Computed values

SevenNet-0 (machine-learned potential) run on sapphire (alumina), biaxial ε_∥ = -1.2%, (0001) plane finished: volume per atom = 8.6 A^3/atom; vs expt.: unstrained Al2O3 (R-3c): volume 8.48 Å³/atom (diffraction)
GGA-PBE run on MgCoO2 [Pmmm, #47], using the CdCoO2 cell parameters finished: net magnetic moment μ = 0.00 μB/atom
GGA-PBEsol run on Ca2Bi2O5 [P21/c, #14] finished: direction-averaged hole mass m_h (harmonic mean) = 0.866 m_0
GGA-PBE run on In2AsSb [P3m1, #156] (remark: doubtful) finished: single-crystal elastic constant C44 = 17.48 GPa, Poisson's ratio (Hill) = 0.294, Vickers hardness H_V from an empirical formula = 2.978 GPa, longitudinal acoustic velocity (polycrystalline average) = 3.550 km s⁻¹, transverse elastic wave velocity in the polycrystal = 1.919 km s⁻¹, Debye temperature from elastic constants = 198.7 K